Relaxed structures from a DFT study of interstitial Ag in Te (P3121)

They can include metastable forms and reference structures, such as a clean host or a free molecule. Learned potentials proposed many of the starting structures, and made any amorphous part.

A periodic cell (AgTe117, charge +1), relaxed in r2SCAN+rVV10:
118
Lattice="11.1806 11.6192 5.9455 -11.1806 11.6192 -5.9455 -6.7084 11.6192 11.8911" pbc="T T T"
Te -10.062 11.614 -3.935
Te -5.053 16.553 -1.962
Te -5.058 8.711 -1.945
Te -7.27 12.561 -1.904
Te -9.69 16.617 -1.859
Te -5.057 6.657 0.037
Te -0.599 6.731 -0.001
Te -2.825 10.571 0.005
Te -9.555 14.473 0.027
Te -5.052 14.472 0.006
Te -0.593 14.458 0.013
Te -2.828 18.344 0.007
Te -11.81 18.367 0.021
Te -7.301 18.351 0
Te -0.618 22.213 -0.003
Te -7.296 10.529 0.061
Te -1.117 3.904 2.018
Te -3.283 7.744 1.997
Te 1.178 7.763 1.987
Te -5.505 11.613 2.005
Te -1.037 11.618 1.976
Te 3.442 11.618 1.975
Te -12.241 15.503 1.995
Te -7.753 15.502 1.986
Te -3.279 15.507 1.988
Te 1.194 15.491 1.991
Te 3.425 19.349 1.997
Te -14.461 19.37 1.991
Te -9.962 19.352 1.978
Te -5.502 19.363 1.975
Te -1.046 19.374 1.989
Te -3.292 23.242 1.978
Te 3.303 4.123 2.071
Te -2.893 4.935 3.995
Te -5.083 8.781 3.97
Te -0.609 8.806 3.957
Te 3.889 8.786 3.951
Te -7.307 12.66 3.964
Te -2.821 12.662 3.954
Te 1.653 12.654 3.952
Te 6.119 12.656 3.961
Te -9.538 16.522 3.972
Te -5.073 16.532 3.967
Te -0.595 16.534 3.965
Te 3.879 16.512 3.972
Te -11.742 20.366 3.961
Te -7.3 20.392 3.956
Te -2.838 20.41 3.962
Te 1.643 20.398 3.978
Te -5.078 24.282 3.959
Te -0.637 24.295 3.98
Te -7.321 10.588 5.938
Te -2.832 10.565 5.898
Te 1.667 10.572 5.919
Te 6.119 10.585 5.938
Te 3.879 14.441 5.948
Te -5.072 14.458 5.942
Te -0.579 14.468 5.943
Te -7.31 18.331 5.942
Te -2.843 18.333 5.93
Te 1.646 18.323 5.943
Te -14.021 22.071 5.906
Te -9.518 22.201 5.942
Te -5.069 22.218 5.942
Te -0.603 22.219 5.947
Te -9.545 14.452 5.951
Te 8.334 14.462 5.952
Te -11.763 18.315 5.956
Te -7.29 26.087 5.96
Te -2.855 26.089 5.963
Ag -13.983 24.888 6.741
Te -0.978 11.541 7.836
Te -5.533 11.602 7.915
Te 3.454 11.596 7.909
Te -7.762 15.499 7.924
Te -3.292 15.498 7.91
Te 1.213 15.514 7.9
Te 5.651 15.479 7.937
Te -9.978 19.349 7.937
Te -5.524 19.388 7.916
Te -1.051 19.382 7.901
Te 3.423 19.353 7.935
Te -7.737 23.236 7.926
Te 1.182 23.248 7.927
Te -3.287 23.256 7.924
Te -5.509 27.12 7.94
Te -12.175 23.122 7.996
Te -9.896 27.193 7.984
Te -2.794 12.506 9.781
Te -5.067 16.642 9.836
Te -0.561 16.646 9.845
Te 1.675 12.63 9.88
Te -7.299 12.663 9.908
Te -9.544 16.525 9.911
Te 3.874 16.531 9.923
Te -7.304 20.416 9.91
Te 1.635 20.425 9.898
Te -2.825 20.451 9.884
Te -9.521 24.255 9.918
Te -5.067 24.285 9.911
Te -0.6 24.292 9.909
Te -2.838 28.149 9.925
Te -7.295 28.153 9.931
Te -5.069 32.006 9.928
Te -0.38 14.616 11.833
Te -5.165 14.644 11.88
Te 6.107 18.343 11.903
Te -2.812 18.398 11.859
Te 1.663 18.375 11.884
Te -5.054 22.211 11.886
Te -0.589 22.218 11.885
Te -2.826 26.076 11.898
Te -5.071 29.938 11.912
Te -1.026 19.386 13.862
Te 3.439 19.382 13.878
Te 1.197 23.243 13.87
Te -1.04 27.107 13.879
Te 1.645 20.411 15.859

A periodic cell (AgTe117, charge +1), relaxed in r2SCAN+rVV10:
118
Lattice="11.1806 11.6192 5.9455 -11.1806 11.6192 -5.9455 -6.7084 11.6192 11.8911" pbc="T T T"
Te -9.971 11.613 -3.957
Te -5.056 8.801 -1.975
Te -7.289 12.667 -1.965
Te -9.592 16.543 -2.002
Te -4.971 16.526 -2.033
Te -9.74 14.394 -0.085
Te -7.43 18.541 -0.114
Te -5.053 6.726 0.007
Te -0.599 6.699 -0.003
Te -7.273 10.603 0.024
Te -2.802 10.586 0
Te -4.895 14.459 -0.033
Te -0.547 14.467 0.015
Te -11.809 18.333 -0.004
Te -2.762 18.374 0.004
Te -0.577 22.215 0.008
Ag -5.838 16.691 1.406
Te 3.42 11.667 1.945
Te -1.056 3.873 1.973
Te 3.42 3.889 1.996
Te -3.264 7.755 1.979
Te 1.18 7.755 1.968
Te -5.495 11.63 2.009
Te -1.014 11.604 1.984
Te -12.308 15.501 1.975
Te -3.051 15.48 2.044
Te 1.252 15.499 1.988
Te -14.461 19.37 1.992
Te -10.04 19.375 1.986
Te -1 19.383 2
Te 3.433 19.376 2.014
Te -5.593 19.485 1.95
Te -3.292 23.237 1.956
Te -8.129 15.296 2.078
Te 3.875 8.96 3.825
Te -2.854 4.922 3.949
Te 6.114 12.722 3.922
Te -5.077 24.272 3.941
Te -0.626 24.256 3.938
Te -5.046 8.79 3.969
Te -0.605 8.792 3.956
Te -7.297 12.608 4.014
Te -2.785 12.627 3.984
Te 1.639 12.686 3.956
Te -0.54 16.523 3.979
Te 3.868 16.557 3.976
Te -11.806 20.433 3.967
Te -7.371 20.438 3.992
Te -2.824 20.397 3.965
Te 1.652 20.421 3.993
Te -4.866 16.439 4.113
Te -9.727 16.577 4.052
Te 1.634 10.604 5.931
Te 6.114 10.646 5.893
Te 3.882 14.466 5.944
Te 8.342 14.461 5.939
Te -7.299 18.341 5.947
Te -9.547 22.205 5.942
Te -5.063 22.199 5.932
Te -7.285 26.07 5.938
Te -2.876 26.076 5.927
Te -7.261 10.542 5.989
Te -2.813 10.56 5.968
Te -0.564 14.442 5.971
Te -9.596 14.46 5.99
Te -11.796 18.361 5.966
Te -2.758 18.354 5.985
Te 1.669 18.353 5.98
Te -14.004 22.22 5.977
Te -0.607 22.187 5.952
Te -4.998 14.35 6.051
Te -1.03 11.617 7.942
Te 3.417 11.621 7.919
Te -7.773 15.487 7.928
Te 1.222 15.495 7.94
Te 5.668 15.492 7.919
Te -9.981 19.378 7.935
Te -5.505 19.354 7.918
Te -7.711 23.202 7.898
Te -3.278 23.231 7.913
Te 1.166 23.228 7.925
Te -9.919 27.104 7.895
Te -5.508 27.106 7.925
Te -5.486 11.598 7.972
Te -3.229 15.475 7.986
Te -0.99 19.404 7.957
Te 3.463 19.378 7.956
Te -12.21 23.26 7.95
Te -7.299 12.67 9.921
Te -2.814 12.668 9.933
Te 1.642 12.666 9.901
Te -9.548 16.546 9.906
Te -5.057 16.533 9.921
Te -0.564 16.549 9.917
Te 3.891 16.538 9.907
Te -7.294 20.398 9.899
Te -2.823 20.422 9.91
Te 1.679 20.421 9.938
Te -9.464 24.258 9.885
Te -5.063 24.281 9.889
Te -0.614 24.29 9.9
Te -7.276 28.163 9.917
Te -2.88 28.192 9.906
Te -5.056 32.034 9.931
Te -5.056 14.468 11.91
Te -0.575 14.468 11.895
Te -2.814 18.347 11.887
Te 1.676 18.331 11.913
Te 6.124 18.332 11.896
Te -5.076 22.206 11.874
Te -0.59 22.218 11.882
Te -2.838 26.106 11.883
Te -5.054 29.964 11.92
Te -1.022 19.394 13.843
Te 3.466 19.345 13.895
Te 1.202 23.246 13.859
Te -1.061 27.133 13.877
Te 1.675 20.427 15.853

A periodic cell (AgTe117, charge +1), relaxed in r2SCAN+rVV10:
118
Lattice="11.1806 11.6192 5.9455 -11.1806 11.6192 -5.9455 -6.7084 11.6192 11.8911" pbc="T T T"
Te -10.008 11.637 -3.946
Te -5.05 8.794 -1.967
Te -7.29 12.686 -1.971
Te -9.522 16.527 -1.998
Te -5.046 16.533 -2.002
Te -5.052 6.714 0.004
Te -0.571 6.715 0.009
Te -7.291 10.598 0.001
Te -2.81 10.588 0.009
Te -9.522 14.451 -0.013
Te -5.045 14.463 -0.008
Te -0.603 14.452 0.004
Te -11.751 18.328 -0.029
Te -7.249 18.316 -0.024
Te -2.84 18.344 -0.005
Te -0.603 22.226 0.006
Te -9.839 19.286 1.861
Te -14.561 19.362 1.892
Te -1.029 3.876 1.98
Te 3.449 3.873 1.973
Te 1.215 7.747 1.985
Te -3.27 7.753 1.972
Te -5.495 11.625 1.973
Te -1.026 11.625 1.983
Te 3.453 11.624 1.999
Te -12.188 15.467 1.963
Te -7.696 15.454 1.951
Te -3.27 15.499 1.977
Te 1.174 15.492 1.99
Te -5.484 19.36 1.98
Te -1.096 19.39 2
Te -3.28 23.246 1.981
Te 3.294 19.342 2.105
Te -5.081 8.806 3.926
Te -2.826 12.675 3.947
Te -9.468 16.492 3.928
Te -11.503 20.429 3.874
Te -2.824 4.918 3.959
Te -0.579 8.793 3.952
Te 3.898 8.791 3.951
Te -7.294 12.659 3.952
Te 1.649 12.672 3.966
Te 6.128 12.666 3.963
Te -5.062 16.535 3.954
Te -0.616 16.546 3.963
Te 3.878 16.516 3.982
Te -7.271 20.403 3.959
Te -2.871 20.436 3.978
Te 1.543 20.435 4.046
Te -5.065 24.295 3.964
Te -0.616 24.301 3.962
Ag -13.93 19.562 5.064
Te -7.313 10.575 5.935
Te -2.828 10.601 5.929
Te 1.671 10.587 5.945
Te 6.127 10.587 5.943
Te -9.51 14.452 5.945
Te -5.07 14.458 5.937
Te -0.598 14.458 5.936
Te 8.36 14.457 5.949
Te -2.836 18.342 5.948
Te -7.29 26.077 5.945
Te -2.827 26.083 5.946
Te 3.898 14.437 5.955
Te -11.53 18.334 5.982
Te -7.264 18.343 5.957
Te 1.608 18.321 5.985
Te -5.056 22.228 5.96
Te -0.617 22.231 5.966
Te -9.471 22.252 5.977
Te -13.978 22.403 5.986
Te -5.54 11.619 7.915
Te -1.033 11.633 7.902
Te 3.45 11.61 7.929
Te -7.73 15.493 7.927
Te -3.286 15.501 7.913
Te 1.194 15.478 7.915
Te 5.677 15.488 7.923
Te -5.478 19.377 7.933
Te -1.051 19.373 7.928
Te 3.419 19.363 7.926
Te 1.202 23.244 7.927
Te -3.271 23.254 7.946
Te -9.964 27.114 7.911
Te -5.515 27.113 7.921
Te -9.862 19.433 8.013
Te -12.157 23.302 7.969
Te -7.695 23.269 7.952
Te -5.189 32.041 9.843
Te -7.314 12.678 9.904
Te 1.666 12.673 9.905
Te -2.813 12.752 9.856
Te -9.51 16.538 9.913
Te -5.066 16.547 9.905
Te -0.595 16.542 9.888
Te 3.864 16.522 9.888
Te -7.258 20.427 9.925
Te -2.827 20.415 9.914
Te 1.628 20.411 9.898
Te -9.515 24.293 9.922
Te -5.049 24.294 9.932
Te -0.579 24.276 9.913
Te -7.311 28.142 9.905
Te -2.796 28.078 9.89
Te 6.055 18.317 11.824
Te -5.054 14.474 11.886
Te -0.572 14.479 11.883
Te -2.82 18.331 11.889
Te 1.604 18.315 11.862
Te -5.044 22.215 11.912
Te -0.584 22.199 11.893
Te -2.801 26.059 11.918
Te -5.176 29.891 11.956
Te 3.377 19.339 13.843
Te -1.03 19.36 13.863
Te 1.199 23.241 13.87
Te -1.023 27.123 13.89
Te 1.631 20.416 15.842

A periodic cell (AgTe117, charge +1), relaxed in r2SCAN+rVV10:
118
Lattice="11.1806 11.6192 5.9455 -11.1806 11.6192 -5.9455 -6.7084 11.6192 11.8911" pbc="T T T"
Te -10.038 11.631 -3.955
Te -5.073 8.742 -1.953
Te -9.579 16.549 -1.975
Te -5.045 16.572 -1.957
Te -7.423 12.685 -1.891
Te -5.039 6.668 0.021
Te -0.586 6.711 0.003
Te -7.344 10.569 0.046
Te -2.825 10.579 -0.003
Te -0.583 14.444 0.012
Te -9.565 14.476 0.023
Te -5.056 14.472 -0.001
Te -11.781 18.34 0.007
Te -7.302 18.32 -0.014
Te -2.815 18.327 0.001
Te -0.607 22.202 -0.007
Te -1.047 3.875 1.981
Te 3.395 3.894 2.011
Te -3.258 7.735 1.983
Te 1.202 7.745 1.98
Te -5.529 11.614 1.982
Te -1.04 11.617 1.971
Te 3.449 11.608 1.976
Te -12.226 15.497 1.997
Te -7.749 15.495 1.985
Te -3.264 15.485 1.979
Te 1.2 15.484 1.989
Te -9.969 19.348 1.977
Te -5.473 19.315 1.953
Te 3.411 19.344 1.997
Te -14.449 19.358 1.983
Te -1.035 19.362 1.984
Te -3.249 23.225 1.976
Te -5.068 8.774 3.948
Te 3.889 8.776 3.944
Te -2.835 12.668 3.942
Te 1.656 12.653 3.947
Te 6.134 12.65 3.949
Te -7.242 20.355 3.931
Te -2.834 4.924 3.963
Te -0.593 8.791 3.96
Te -7.314 12.665 3.955
Te -9.533 16.529 3.967
Te -5.062 16.52 3.96
Te -0.594 16.537 3.958
Te 3.883 16.525 3.973
Te -11.755 20.346 3.958
Te -2.833 20.401 3.954
Te 1.623 20.421 3.965
Te -5.04 24.266 3.954
Te -0.636 24.315 3.96
Ag -11.679 23.729 5.309
Te -2.864 10.561 5.901
Te 1.667 10.567 5.914
Te 6.169 10.555 5.918
Te -5.069 14.438 5.948
Te 3.902 14.439 5.949
Te -0.58 14.467 5.941
Te 8.363 14.453 5.942
Te -7.285 18.318 5.948
Te -2.846 18.32 5.933
Te 1.645 18.333 5.938
Te -9.357 22.202 5.94
Te -0.601 22.224 5.938
Te -9.532 14.455 5.951
Te -11.756 18.305 5.967
Te -14.118 22.063 6.01
Te -5.043 22.203 5.95
Te -7.254 26.109 5.965
Te -2.831 26.093 5.954
Te 3.585 11.525 7.799
Te -5.559 11.582 7.902
Te -1.106 11.572 7.871
Te -7.747 15.492 7.928
Te -3.295 15.478 7.924
Te 1.217 15.525 7.894
Te 5.683 15.467 7.932
Te -9.98 19.367 7.939
Te -5.504 19.357 7.928
Te -1.059 19.39 7.896
Te 3.437 19.357 7.914
Te -3.259 23.244 7.924
Te 1.179 23.253 7.927
Te -5.47 27.122 7.943
Te -7.666 23.279 7.976
Te -9.88 27.222 7.995
Te -12.386 23.146 8.08
Te 1.899 12.669 9.795
Te -0.56 16.719 9.811
Te -2.921 12.581 9.867
Te -7.312 12.659 9.896
Te -9.529 16.533 9.909
Te -5.072 16.53 9.906
Te 3.903 16.543 9.904
Te -7.284 20.405 9.906
Te -2.839 20.428 9.9
Te 1.647 20.44 9.879
Te -9.528 24.274 9.913
Te -5.044 24.283 9.913
Te -0.603 24.29 9.914
Te -7.273 28.151 9.925
Te -2.818 28.158 9.93
Te -5.071 31.998 9.911
Te -5.07 14.464 11.903
Te 6.13 18.329 11.891
Te -2.819 18.354 11.88
Te 1.682 18.381 11.879
Te -5.049 22.195 11.892
Te -0.586 22.2 11.886
Te 3.847 22.189 11.863
Te -2.819 26.079 11.912
Te -5.074 29.927 11.904
Te -0.567 14.827 11.957
Te -1.026 19.364 13.863
Te 3.464 19.374 13.86
Te 1.207 23.225 13.86
Te -1.028 27.1 13.891
Te 1.662 20.396 15.839

The host's own cell (Te3), relaxed in HSE06 with the lattice held:
{"group": "P3_121", "cell": {"a": 4.472, "c": 5.946}, "sites": [["Te", "3a", 0, 0.2582, "2/3"]]}

A periodic cell (AgTe54, charge +1), relaxed in HSE06 with forces of up to 0.12 eV/Å left:
55
Lattice="-13.4167 0 0 -6.7084 -11.6192 0 -6.7084 3.8731 11.8911" pbc="T T T"
Te -9.55 -8.773 0.018
Te -11.756 -4.901 0.019
Te -7.297 -4.906 0.009
Te -5.041 -1.043 0.002
Ag -16.234 -10.01 0.793
Te -12.187 -7.657 2.04
Te -7.844 -7.729 2.009
Te -16.827 -7.488 2.039
Te -10.03 -3.869 2.005
Te -5.565 -3.87 1.999
Te -14.507 -3.837 1.983
Te -12.34 -0.022 1.998
Te -3.314 -0.001 1.983
Te -7.738 -0.141 2.066
Te -13.985 -6.697 3.95
Te -16.222 -2.846 3.945
Te -5.038 0.994 3.941
Te -18.556 -6.673 4.036
Te -9.539 -6.729 3.974
Te -11.753 -2.863 3.956
Te -7.277 -2.912 3.982
Te -9.46 0.924 4.021
Te -14.021 1.007 3.953
Te -22.969 -8.828 5.929
Te -18.451 -8.798 5.946
Te -14.002 -8.766 5.942
Te -20.716 -4.93 6.005
Te -16.241 -4.898 5.96
Te -11.787 -4.912 5.964
Te -9.524 -1.077 5.997
Te -18.472 -1.044 5.956
Te -14.021 -1.048 5.955
Te -21.154 -7.823 7.853
Te -16.709 -7.746 7.917
Te -12.286 -7.739 7.928
Te -14.51 -3.859 7.938
Te -10.05 -3.89 7.94
Te -18.94 -3.838 7.925
Te -16.726 -0.004 7.933
Te -12.259 -0.003 7.913
Te -7.768 0.031 7.935
Te -22.912 -6.882 9.764
Te -11.759 -2.767 9.833
Te -20.645 -2.747 9.844
Te -18.428 -6.755 9.867
Te -13.988 -6.72 9.892
Te -16.227 -2.852 9.895
Te -18.436 1.009 9.893
Te -13.962 0.994 9.88
Te -9.505 1.061 9.867
Te -20.508 -4.759 11.848
Te -11.868 -4.747 11.883
Te -9.535 -0.959 11.873
Te -16.253 2.696 11.853
Te -7.334 2.83 11.888

A periodic cell (AgTe54, net moment 1 μB), relaxed in HSE06 with forces of up to 0.11 eV/Å left:
55
Lattice="-13.4167 0 0 -6.7084 -11.6192 0 -6.7084 3.8731 11.8911" pbc="T T T"
Te -9.529 -8.765 0.01
Te -13.839 -8.64 0.006
Te -16.275 -4.935 0.019
Te -11.737 -4.902 0.017
Te -7.292 -4.909 0.003
Ag -16.404 -9.912 0.917
Te -12.396 -0.013 1.943
Te -7.715 -7.738 1.989
Te -10.004 -3.864 1.996
Te -5.568 -3.864 1.985
Te -14.505 -3.835 1.971
Te -3.325 0.006 1.972
Te -12.081 -7.65 2.064
Te -7.75 -0.06 2.055
Te -16.605 -7.417 2.218
Te -9.443 -6.732 3.946
Te -16.22 -2.863 3.932
Te -14.035 1.014 3.93
Te -5.03 1.002 3.947
Te -18.538 -6.688 4
Te -13.795 -6.639 3.992
Te -11.728 -2.884 3.952
Te -7.271 -2.898 3.967
Te -9.481 0.95 4.026
Te -22.945 -8.784 5.938
Te -18.489 -8.768 5.938
Te -13.978 -8.745 5.936
Te -16.249 -4.898 5.943
Te -11.753 -4.948 5.944
Te -14.02 -1.02 5.939
Te -20.731 -4.923 5.993
Te -9.516 -1.079 5.998
Te -18.47 -1.033 5.957
Te -21.155 -7.779 7.883
Te -16.737 -7.741 7.927
Te -18.95 -3.853 7.932
Te -14.506 -3.873 7.92
Te -10.022 -3.898 7.943
Te -16.721 0.011 7.923
Te -12.274 0.015 7.904
Te -7.787 0.016 7.941
Te -12.309 -7.746 7.957
Te -22.91 -6.79 9.804
Te -14.162 -6.821 9.836
Te -18.461 -6.732 9.877
Te -16.206 -2.87 9.889
Te -11.759 -2.859 9.853
Te -20.646 -2.795 9.875
Te -18.429 1.005 9.889
Te -13.975 1.004 9.875
Te -9.552 0.976 9.878
Te -12.016 -4.919 11.705
Te -7.413 2.767 11.842
Te -16.251 2.786 11.861
Te -11.777 2.85 11.885

A periodic cell (AgTe54, charge -1), relaxed in HSE06:
55
Lattice="-13.4167 0 0 -6.7084 -11.6192 0 -6.7084 3.8731 11.8911" pbc="T T T"
Te -13.79 -8.643 0.035
Te -11.704 -4.912 0.013
Te -16.308 -5.075 0.077
Ag -16.454 -9.697 0.948
Te -7.586 -7.779 1.949
Te -12.451 -0.025 1.877
Te -5.58 -3.861 1.978
Te -14.512 -3.834 1.961
Te -9.96 -3.834 1.982
Te -3.353 0.004 1.965
Te -11.884 -7.641 2.104
Te -7.795 0.014 2.053
Te -16.43 -7.333 2.434
Te -18.609 -6.726 3.949
Te -9.313 -6.713 3.923
Te -16.232 -2.897 3.917
Te -11.692 -2.893 3.941
Te -14.067 0.99 3.879
Te -5.021 1.037 3.947
Te -13.556 -6.596 4.021
Te -7.277 -2.861 3.956
Te -9.534 1.009 4.023
Te -18.59 -8.786 5.906
Te -13.943 -8.706 5.923
Te -9.504 -8.722 5.941
Te -16.259 -4.942 5.911
Te -14.049 -1.02 5.911
Te -5.07 -1.01 5.942
Te -20.739 -4.9 5.985
Te -11.633 -4.935 5.964
Te -9.542 -1.061 5.978
Te -16.797 -7.779 7.914
Te -21.135 -7.707 7.919
Te -14.497 -3.914 7.901
Te -18.918 -3.844 7.937
Te -16.719 0.035 7.916
Te -12.294 0.014 7.903
Te -12.342 -7.745 7.992
Te -9.948 -3.849 8.012
Te -7.828 0.014 7.951
Te -14.328 -6.93 9.806
Te -22.917 -6.709 9.828
Te -18.513 -6.721 9.869
Te -16.185 -2.898 9.867
Te -11.774 -2.925 9.904
Te -20.59 -2.823 9.914
Te -9.64 0.847 9.899
Te -18.439 0.998 9.887
Te -14.002 1.006 9.863
Te -12.112 -5.089 11.649
Te -7.539 2.67 11.795
Te -16.25 -4.913 11.874
Te -14.014 -1.055 11.88
Te -16.257 2.871 11.874
Te -11.841 2.858 11.881

The host's own cell (Te3), relaxed in DD-RSH-CAM with the lattice held:
{"group": "P3_121", "cell": {"a": 4.472, "c": 5.946}, "sites": [["Te", "3a", 0, 0.2629, "2/3"]]}

A periodic cell (AgTe54, charge +1), relaxed in DD-RSH-CAM with forces of up to 0.10 eV/Å left:
55
Lattice="-13.4167 0 0 -6.7084 -11.6192 0 -6.7084 3.8731 11.8911" pbc="T T T"
Te -9.561 -8.793 0.017
Te -11.768 -4.921 0.018
Te -7.31 -4.927 0.008
Te -5.053 -1.064 0.003
Ag -16.237 -10.012 0.791
Te -12.161 -7.655 2.045
Te -7.826 -7.725 2.013
Te -16.815 -7.477 2.049
Te -10.01 -3.87 2.006
Te -5.545 -3.869 2
Te -14.487 -3.836 1.984
Te -12.329 -0.026 2.003
Te -3.292 0 1.984
Te -7.708 -0.148 2.072
Te -16.232 -2.826 3.944
Te -5.043 1.015 3.945
Te -13.993 -6.676 3.951
Te -9.55 -6.709 3.975
Te -18.567 -6.646 4.039
Te -7.285 -2.895 3.983
Te -11.764 -2.845 3.955
Te -9.464 0.936 4.025
Te -14.032 1.029 3.955
Te -22.983 -8.849 5.93
Te -18.465 -8.817 5.943
Te -14.014 -8.788 5.944
Te -20.731 -4.951 6.007
Te -16.253 -4.917 5.962
Te -11.8 -4.933 5.964
Te -18.484 -1.066 5.957
Te -14.034 -1.069 5.954
Te -9.539 -1.101 5.994
Te -21.129 -7.822 7.854
Te -16.686 -7.745 7.918
Te -12.263 -7.738 7.927
Te -14.487 -3.857 7.938
Te -10.029 -3.886 7.939
Te -18.915 -3.837 7.925
Te -16.702 -0.002 7.932
Te -12.236 -0.001 7.913
Te -7.748 0.031 7.935
Te -22.918 -6.87 9.752
Te -20.651 -2.725 9.838
Te -11.77 -2.745 9.829
Te -18.433 -6.737 9.864
Te -14 -6.703 9.889
Te -16.236 -2.833 9.892
Te -18.448 1.024 9.889
Te -13.971 1.011 9.879
Te -9.515 1.081 9.869
Te -20.498 -4.766 11.841
Te -16.26 2.664 11.849
Te -11.898 -4.755 11.879
Te -9.55 -0.978 11.874
Te -7.349 2.809 11.888

A periodic cell (AgTe54, net moment 1 μB), relaxed in DD-RSH-CAM:
55
Lattice="-13.4167 0 0 -6.7084 -11.6192 0 -6.7084 3.8731 11.8911" pbc="T T T"
Te -9.557 -8.786 0.011
Te -11.755 -4.92 0.015
Te -7.312 -4.928 0.004
Te -2.874 -4.938 -0.001
Ag -16.38 -9.958 0.91
Te -7.716 -7.717 2.016
Te -9.976 -3.851 1.997
Te -5.537 -3.86 1.993
Te -14.477 -3.821 1.975
Te -12.365 -0.009 1.958
Te -3.301 0.013 1.978
Te -12.067 -7.639 2.067
Te -7.7 -0.067 2.079
Te -16.615 -7.421 2.174
Te -11.742 -2.863 3.946
Te -16.231 -2.837 3.931
Te -14.045 1.027 3.932
Te -18.533 -6.671 4.006
Te -9.48 -6.71 3.959
Te -13.868 -6.639 3.976
Te -7.279 -2.885 3.971
Te -9.467 0.951 4.049
Te -5.03 1.021 3.953
Te -22.972 -8.825 5.94
Te -18.498 -8.797 5.941
Te -14.006 -8.787 5.949
Te -11.8 -4.972 5.932
Te -16.266 -4.915 5.941
Te -14.041 -1.047 5.942
Te -20.742 -4.966 5.974
Te -18.488 -1.068 5.953
Te -9.548 -1.121 5.999
Te -21.117 -7.776 7.883
Te -16.69 -7.724 7.938
Te -12.269 -7.739 7.943
Te -14.479 -3.859 7.931
Te -9.994 -3.896 7.94
Te -18.912 -3.835 7.928
Te -16.684 0.019 7.93
Te -12.233 0.022 7.916
Te -7.751 0.025 7.943
Te -22.93 -6.796 9.775
Te -14.132 -6.783 9.848
Te -11.769 -2.838 9.849
Te -18.467 -6.706 9.87
Te -20.645 -2.766 9.863
Te -16.217 -2.84 9.892
Te -18.453 1.02 9.883
Te -13.984 1.023 9.873
Te -9.559 1.01 9.875
Te -12.022 -4.911 11.743
Te -16.266 2.742 11.837
Te -7.439 2.749 11.849
Te -20.552 -4.778 11.876
Te -11.799 2.829 11.882

A periodic cell (AgTe54, charge -1), relaxed in DD-RSH-CAM:
55
Lattice="-13.4167 0 0 -6.7084 -11.6192 0 -6.7084 3.8731 11.8911" pbc="T T T"
Te -9.569 -8.795 -0.001
Te -13.82 -8.667 0.013
Te -11.735 -4.93 0.018
Te -7.317 -4.946 0.001
Te -16.324 -5.042 0.051
Ag -16.457 -9.795 0.943
Te -12.406 -0.004 1.891
Te -7.588 -7.74 1.996
Te -5.546 -3.856 1.983
Te -14.482 -3.804 1.966
Te -9.952 -3.835 1.992
Te -7.717 -0.029 2.049
Te -3.319 0.016 1.96
Te -11.905 -7.623 2.11
Te -16.454 -7.338 2.337
Te -16.244 -2.856 3.92
Te -11.714 -2.866 3.943
Te -14.061 1.019 3.892
Te -5.033 1.039 3.942
Te -18.569 -6.679 3.961
Te -9.367 -6.698 3.951
Te -13.671 -6.586 4.008
Te -7.283 -2.865 3.958
Te -9.481 0.968 4.024
Te -18.56 -8.781 5.917
Te -13.975 -8.748 5.939
Te -11.724 -4.974 5.938
Te -16.267 -4.936 5.913
Te -14.053 -1.033 5.914
Te -5.079 -1.038 5.95
Te -22.948 -8.773 5.957
Te -20.75 -4.946 5.972
Te -9.548 -1.114 5.99
Te -21.106 -7.736 7.919
Te -16.728 -7.74 7.933
Te -14.472 -3.877 7.92
Te -18.893 -3.834 7.939
Te -16.684 0.035 7.918
Te -12.252 0.028 7.908
Te -7.78 0.017 7.942
Te -12.291 -7.738 7.968
Te -9.961 -3.871 7.99
Te -14.289 -6.873 9.815
Te -22.946 -6.756 9.82
Te -18.522 -6.692 9.869
Te -16.197 -2.867 9.89
Te -11.791 -2.895 9.891
Te -20.62 -2.809 9.898
Te -9.631 0.903 9.875
Te -18.453 1.014 9.881
Te -14.007 1.012 9.871
Te -12.131 -5.047 11.674
Te -7.537 2.674 11.797
Te -16.276 2.784 11.858
Te -11.836 2.841 11.872

A periodic cell (Te54), relaxed in HSE06:
54
Lattice="-13.4167 0 0 -6.7084 -11.6192 0 -6.7084 3.8731 11.8911" pbc="T T T"
Te -18.463 -8.788 0.013
Te -13.961 -8.767 0.02
Te -9.513 -8.775 0.012
Te -16.235 -4.915 0.013
Te -11.731 -4.901 0.02
Te -7.283 -4.902 0.013
Te -13.995 -1.044 0.011
Te -9.5 -1.026 0.021
Te -5.052 -1.029 0.014
Te -16.731 -7.747 1.992
Te -12.227 -7.734 1.999
Te -7.774 -7.745 1.99
Te -14.501 -3.874 1.985
Te -9.997 -3.862 1.998
Te -5.547 -3.864 1.989
Te -12.269 -0.009 1.986
Te -7.769 0.011 2
Te -3.31 0.005 1.987
Te -18.446 -6.742 3.945
Te -13.95 -6.737 3.949
Te -16.209 -2.871 3.945
Te -13.98 0.995 3.946
Te -9.478 -6.732 3.952
Te -11.721 -2.865 3.951
Te -7.248 -2.856 3.953
Te -9.496 1.009 3.952
Te -5.013 1.018 3.952
Te -22.927 -8.764 5.97
Te -18.479 -8.788 5.957
Te -13.976 -8.775 5.957
Te -20.682 -4.893 5.965
Te -16.228 -4.917 5.951
Te -11.732 -4.906 5.963
Te -18.453 -1.023 5.962
Te -14.003 -1.047 5.956
Te -9.513 -1.032 5.96
Te -16.738 -7.752 7.93
Te -21.183 -7.732 7.943
Te -12.247 -7.744 7.941
Te -18.939 -3.862 7.939
Te -14.493 -3.881 7.933
Te -10.006 -3.866 7.943
Te -16.716 0.01 7.938
Te -12.269 -0.004 7.933
Te -7.787 0.007 7.939
Te -13.968 -6.75 9.896
Te -22.896 -6.73 9.903
Te -18.439 -6.735 9.894
Te -20.652 -2.859 9.9
Te -16.197 -2.863 9.894
Te -11.736 -2.873 9.895
Te -18.427 1.011 9.9
Te -13.972 1.013 9.893
Te -9.506 1.003 9.897
